How well do first-principles methods describe TiP (P63/mmc)?

Lattice constant c: calculated: PBE 11.71 Å; PBEsol 11.62 Å; r²SCAN 11.69 Å | lab: 11.65 Å (TiP type); 11.703 Å (TiP type, hexagonal); 11.75 Å (powder); 11.7 Å (AsTi type)
Density: calculated: PBE 4.22 g/cm³; r2SCAN+rVV10 4.26 g/cm³; r²SCAN 4.23 g/cm³; PBEsol 4.354 g/cm³ | lab: 4.08 g/cm³ (hexagonal, 298 K); 4.27 g/cm³ (hexagonal, theoretical density); 4.269 g/cm³ (X-ray)
Formation energy: calculated: PET-OMat-S (machine-learned potential) -1.204 eV/atom; r2SCAN+rVV10 -1.333 eV/atom; PBE -1.217 eV/atom; PET-MAD-S 1.6 (machine-learned potential) -1.317 eV/atom; RPBE -1.188 eV/atom; r²SCAN -1.314 eV/atom; MACE-MPA-0 (machine-learned potential) -1.178 eV/atom; PBEsol -1.278 eV/atom | lab: -282.8 kJ/mol, or -1.466 eV/atom (formation enthalpy, 298 K, relative to red phosphorus); -283 kJ/mol, or -1.47 eV/atom (formation enthalpy, hexagonal, 298 K)